DFT-PBEsol run on orthorhombic Li6Be3Si2Ge (Imm2, No. 44) finished: average bond length from Ge to its 8 closest atoms = 2.510 angstrom
PET-OMAD-S (machine-learned potential) run on MoCoNi2Si5 (I-4m2), Re substituting for Mo, 1 in 5 finished: ΔE_sub = 0.55 eV
DFT-PBEsol run on MgSc2Co (P4/mmm), (110) surface, 4.4 Å film finished: E_vac − EF = 3.39 eV
DFT-HSE06 run on orthorhombic ZrGe (Pnma, No. 62), As replacing Ge, 1/16 substitution finished: density of states within about 0.4 eV of the Fermi energy = 0.257 states/eV per atom
DFT (LDA) run on orthorhombic Y5Co2Pt (Fmmm, No. 69) finished: density of states within about 0.4 eV of the Fermi energy = 0.954 states/eV per atom
DFT-HSE06 run on chalcopyrite ZnGeAs2 (I-42d, No. 122) finished: calculated widest DOS gap near the Fermi level EF = 1.128 eV, calculated occupied-unoccupied gap = 1.128 eV [lab value: band gap 1.15 eV]
DFT-r2SCAN run on trigonal CaMg2N2 (P-3m1, No. 164), As replacing N, 1/18 substitution finished: calculated widest DOS gap near the Fermi level EF = 2.314 eV, calculated occupied-unoccupied gap = 2.314 eV [lab value: undoped CaMg2N2 (trigonal P-3m1): band gap 3.2 eV (powder, 300 K, diffuse reflectance)]
DFT-PBEsol run on Na6H2Cl3F (Cm) finished: formation enthalpy = -1.40 eV/atom
DFT-r2SCAN run on triclinic Hf12TeS3 (P1, No. 1) finished: calculated density = 12.51 g cm⁻³, mean nearest-neighbour distance = 2.679 angstrom, unit cell dimension a = 5.274 angstrom, lattice constant b = 8.090 angstrom, c-axis lattice parameter = 8.187 angstrom, average bond length from Te to its 9 closest atoms = 2.875 angstrom
DFT-r2SCAN run on (100) tetragonal La3GeN surface (P4/mbm, No. 127), 3.5 Å slab finished: calculated bandgap energy = 0.00 eV
BLYP run on monoclinic PbCdSn2Te4 (P2/m, No. 10), Sb replacing Pb, 1/4 substitution (remark: doubtful: it includes the strain energy of another functional's geometry) finished: ΔE_sub = 1.12 eV
DFT-PBEsol run on monoclinic Cd4ZnSe2Te3 (C2, No. 5) finished: calculated widest DOS gap near the Fermi level EF = 0.491 eV, calculated occupied-unoccupied gap = 0.491 eV
r2SCAN+SOC run on orthorhombic NbWSSe3 (Pmn2_1, No. 31) finished: density of states within about 0.4 eV of the Fermi energy = 0.387 states/eV per atom
HSE03+SOC run on trigonal TiSi2 (P3_212, No. 153) finished: density of states within about 0.4 eV of the Fermi energy = 0.335 states/eV per atom
DFT-PBEsol run on tetragonal La2Pt3GaSi4 (P-4m2, No. 115), neutral vacancy on the Si sublattice (site 1 of 3), 30-atom supercell, elemental reference states finished: energy of formation = 2.25 eV
DFT-PBEsol run on tetragonal Lu2Cu2In (P4/mbm, No. 127) finished: density of states within about 0.2 eV of the Fermi energy = 0.704 states/eV per atom
PBEsol+D3 run on (100) tetragonal In4GaP4As surface (I-4m2, No. 119), 8.2 Å slab finished: IP = 5.03 eV
DFT-PBEsol run on hexagonal ScAuIn (P-62m, No. 189), neutral vacancy on the Au sublattice (next to 6 In and 3 Sc), 27-atom supercell, elemental reference states finished: energy of formation = 1.05 eV
DFT-PBEsol run on BaSr2FeO5, slab model of the (010) surface, about 12 Å thick, orientation given in the ordered crystal's axes, with selenium in place of the outermost oxygen finished: maximum spin magnetic moment on a single atom = 3.243 μ_B
DFT-r2SCAN run on rhombohedral SrMoF6 (R-3, No. 148), Sb replacing Mo, 1/4 substitution finished: spin polarization near EF = 86.90 %, total spin magnetic moment of the cell = 7 μ_B, maximum spin magnetic moment on a single atom = 1.278 μ_B
DFT-PBEsol run on V2WMoSi8 (P2/m), Hf substituting for V (site 2 of 2), 1 in 4 finished: density of states within about 0.4 eV of the Fermi energy = 0.304 states/eV per atom
DFT-r2SCAN run on 3R-AgInO2, Fe replacing In, 1/7 substitution (remark: doubtful: the run may have ended in a false, metastable or unconverged electronic or spin state) finished: unit cell dimension a = 3.231 angstrom, c-axis lattice parameter = 18.90 angstrom, average nearest-neighbor distance at the 6-coordinate dopant site = 1.960 angstrom, change in cell volume per atom = -3.841 %
DFT-r2SCAN run on HgTe (P3221), Co substituting for Hg, 1 in 12 finished: total spin magnetic moment of the cell = 3 μ_B, maximum spin magnetic moment on a single atom = 2.364 μ_B
HSE12 run on (010) orthorhombic YNiGa surface (Pnma, No. 62), 6.4 Å slab finished: E_vac − EF = 3.92 eV
r2SCAN+SOC run on Ba2PdAu3Zn4 (P-4m2), Ga substituting for Au (4-fold site), 1 in 12 (remark: doubtful: it includes the strain energy of another functional's geometry) finished: ΔE_sub = 0.56 eV
DFT-HSE06 run on trigonal Hg2NbF6 (P-31m, No. 162), neutral vacancy on the F sublattice, 27-atom supercell, elemental reference states (remark: doubtful: it includes the strain energy of another functional's geometry) finished: energy of formation = 2.54 eV
DFT-PBEsol run on rhombohedral BiAlO3, Ag replacing Al, 1/8 substitution finished: calculated widest DOS gap near the Fermi level EF = 1.890 eV, calculated occupied-unoccupied gap = 0.463 eV
DFT-PBEsol run on rhombohedral Hf2NbTi2C5 (R-3m, No. 166), vanadium replacing Ti, 1/8 substitution finished: ΔE_sub = 1.13 eV
v2-sregTM run on (11-20) rhombohedral MgSc2O surface (R3m, No. 160), 8.0 Å slab finished: E_vac − EF = 3.36 eV
r2SCAN+SOC run on hexagonal Mg3Y3Au2Ga (P-62m, No. 189) finished: density of states within about 0.4 eV of the Fermi energy = 0.587 states/eV per atom
DFT-PBEsol run on tetragonal InCu5Ga2 (I4/mmm, No. 139) finished: density of states within about 0.4 eV of the Fermi energy = 0.237 states/eV per atom, highest Γ-point phonon frequency of the simulation cell = 244.8 cm⁻¹
DFT-r2SCAN run on Na2AcBiSe4 (P2/m), Ba substituting for Ac, 1 in 4 finished: ΔE_sub = 2.31 eV